First-principles data

AgNi [R-3m, rhombohedral] | EAM (force field) | lowest zone-centre optic mode frequency (negative when imaginary) 94.19 cm-1
Al8AsPSb6 [Amm2], +1.8% shear strain between [001] and [100] | PET-OMat-S (machine-learned potential) | E(ε) − E(0) 1.069 meV/atom | σ_shear 0.702 GPa
hcp Ni [P6_3/mmc, hexagonal] | r²SCAN | average volume per atom 10.5 A^3/atom; vs expt.: Ni (Fm-3m): volume = 10.94 Å³/atom (293 K, diffraction)
B1 AlN | GGA-PBE | E − E_ZB 140.1 meV/atom
GeSc2S2Te2, freestanding sheet, strained +2% along both in-plane axes | GGA-PBEsol | mean nearest-neighbour distance 2.662 Å | distance between the outermost atomic planes 9.729 Å | shortest Te–neighbor distance in the first coordination shell 2.719 Å | d_max from Te to its first coordination shell 3.182 Å
ZnMgSe2 [P3m1, trigonal], (0001) in-plane biaxial strain of +1.6%, no out-of-plane cell relaxation | r²SCAN | calculated min. direct gap 2.147 eV
NaCl-type SrS, +3.6% biaxial strain parallel to (110) | GGA-PBE | mass per unit volume 3.395 g/cm³ | mean nearest-neighbour distance 3.055 Å | shortest S–neighbor distance in the first coordination shell 3.055 Å | d_max from S to its first coordination shell 3.140 Å | strain component in the direction normal to (110) -2.061 %; vs expt.: unstrained SrS (Fm-3m): density = 3.643 g/cm³
K3RbF4 [Cmmm] | PET-MAD-S 1.6 (machine-learned potential) | E_f -2.94 eV per atom
FePS4, sheet | GGA-PBE (remark: doubtful: it includes the strain energy of another functional's geometry) | E_f -0.29 eV per atom
Sn2Zn2SSe3 [Pm], at 2 GPa | rev-vdW-DF2 | mass per unit volume 5.546 g/cm³ | mean nearest-neighbour distance 2.468 Å | mean first-shell distance at the Zn site 2.909 Å
Sn5GeSi4 [Imm2, orthorhombic] | PBE+D3 (remark: doubtful: it includes the strain energy of another functional's geometry) | E_f 0.14 eV per atom
PdPtSi2 [P2_1/m, monoclinic], -2% biaxial strain parallel to (010) | PET-OMat-S (machine-learned potential) | lowest zone-centre optic mode frequency (negative when imaginary) 41.12 cm-1
GeSi2O6 [C2, monoclinic], -1% biaxial strain parallel to (001) | HSE06@PBE | calculated VBM–CBM gap 6.52 eV
AlInScN3 [P3m1, trigonal] | r²SCAN | electron band mass 0.68 m₀
Be4CdS5 [I-4m2] | GGA-PBEsol | electron band mass 0.43 m₀
MnFeAs [P-62m] | GGA-PBE | unit-cell edge length a 6.365 Å | lattice constant c 3.336 Å | mass per unit volume 7.903 g/cm³ | mean nearest-neighbour distance 2.425 Å; vs expt.: a = 6.263, c = 3.544 Å (diffraction)
InNbS4 [P-6m2], +2% uniaxial strain along [11-20] | optB86b-vdW | near-Fermi-level density of states (DOS, window half-width ≈ 0.2 eV) 1.003 states/eV per atom
ZrSi2N4 [Pm, monoclinic], under uniaxial strain of +1% in the [100] direction | GGA-PBE | E(ε) − E(0) 0.484 meV/atom | axial stress under uniaxial loading (tensile positive) 1.274 GPa
Cr2PI [Pmn21] | WC | net magnetic moment μ 0.00 μB per atom
Zn3CdMg2O6 [R3, rhombohedral], under uniaxial strain of -1.2% in the [0001] direction | PET-OMat-S (machine-learned potential) (remark: without LO-TO splitting) | highest optical phonon frequency at Γ 567 cm-1
HfZr2O6 [Immm, orthorhombic] | GGA-PBEsol | E_f -3.55 eV per atom
In4PAsSb2 [P3m1, trigonal], -2.25% biaxial strain parallel to (0001) | RPBE | E(ε) − E(0) 9.494 meV/atom | half-trace of the in-plane stress tensor (compression negative) -2.062 GPa
face-centered cubic K | r²SCAN | average volume per atom 76.7 A^3/atom; vs expt.: K (Im-3m): volume = 71.77 Å³/atom (66 K, diffraction)
IrPtRu3Si5 [P4mm, tetragonal] | r²SCAN | average volume per atom 13.0 A^3/atom
WHfGe2Si2 [C2, monoclinic] | r²SCAN | E_f -0.18 eV per atom
Pb3Ge5 [Cm] | GGA-PBE | bulk modulus 40 GPa
Ge5SiN8 [Pm, monoclinic], +1% strain along the [010] axis, no transverse cell relaxation | GGA-PBEsol | E(ε) − E(0) 1.531 meV/atom | axial stress under uniaxial loading (tensile positive) 4.145 GPa
AlGaAsSb [R3m, rhombohedral], under uniaxial strain of -2% in the [0001] direction | PET-OMat-S (machine-learned potential) | lowest zone-centre optic mode frequency (negative when imaginary) 54.35 cm-1
Cu6Sb3As [R-3m, rhombohedral] | GGA-PBEsol | calculated VBM–CBM gap 0.00 eV
O3-CoLiO2 | r²SCAN | G_VRH 102.3 GPa | aggregate Young's modulus Y (VRH) 254.2 GPa | elastic stiffness c11 400.3 GPa | elastic stiffness c12 109.0 GPa | elastic stiffness c13 67.98 GPa; vs expt.: shear modulus = 80 GPa (pulse-echo ultrasound), Young's modulus = 191 GPa (nanoindentation)
NiFe [R-3m, rhombohedral] | GGA-PBEsol | near-Fermi-level density of states (DOS, window half-width ≈ 0.2 eV) 0.846 states/eV per atom | avg. Fermi velocity v_F 3.618 10⁵ m/s | spin polarisation near the Fermi level -50.66 % | maximum spin magnetic moment on a single atom 2.460 μ_B; vs expt.: Fe0.5Ni0.5 (alloy, Fm-3m): ordered moment = 2.54 μB (single crystal, for Fe, 300 K, disordered, neutron scattering)
AlGaInLuO6 [Cm, monoclinic] | GGA-PBE | shortest Lu–neighbor distance in the first coordination shell 2.202 Å | d_max from Lu to its first coordination shell 2.433 Å